compound  space group  system  theory  result  measured
AgCuF4  P21/c  sheet, 1 layer  PBE+D3  ionization energy 7.48 eV  -
Hf$_2$VRe$_3$  P6$_3$/mmc  -  TPSS  calculated E$_{gap}$ 0.00 eV  -
FeSi-type RuSi  P213  (001) surface, 11.8 Å film  PBE0  calculated E$_{gap}$ 0.00 eV  bulk RuSi (P213): band gap 0.31 eV (activated resistivity)
In$_4$AlB$_3$Sb$_4$As$_4$  Imm2  -  PBE+D3(BJ)  formation energy 0.24 eV/atom  -
PtNiAl$_2$(100)  Pmn2$_1$  6.2 Å slab  LDA  vacuum work function 4.75 eV  -
BiSbSe$_2$I$_2$  P2$_1$/m  atomically thin sheet, 1L  PBE+D3(BJ)  energy of cleavage 0.38 J/m^2  -
Al$_3$GaPN$_3$  P6$_3$mc  -  PET-MAD-S 1.6+D3(BJ) (machine-learned potential)  shear sound speed (polycrystalline) 4.922 km s⁻¹; elastic-constant Debye temperature T$_D$ 701.3 K  -
MnP-type PdSi(001)  -  18.3 Å slab  MACE-MPA-0 (machine-learned potential)  surface energy per unit area 1.47 J/m^2  -
RuB2-type OsB$_2$(100)  -  7.2 Å slab  PBE  vacuum work function 5.07 eV  -
GdPd$_3$(111)  Pm$\bar{3}$m  9.4 Å slab  PBEsol  maximum spin magnetic moment on a single atom 6.792 μ_B  -
NbSe$_2$  -  As-on-Se substitution (AsSe) in a sheet, with 12.5% arsenic  GFN1-xTB (tight binding)  density of states N(E) averaged over approximately E$_F$ ± 0.4 eV 0.856 states/eV per atom  -
RbTlBi$_2$O$_4$  C2  -  MACE-MPA-0 (machine-learned potential)  mean atomic volume 23.7 Å3/atom  -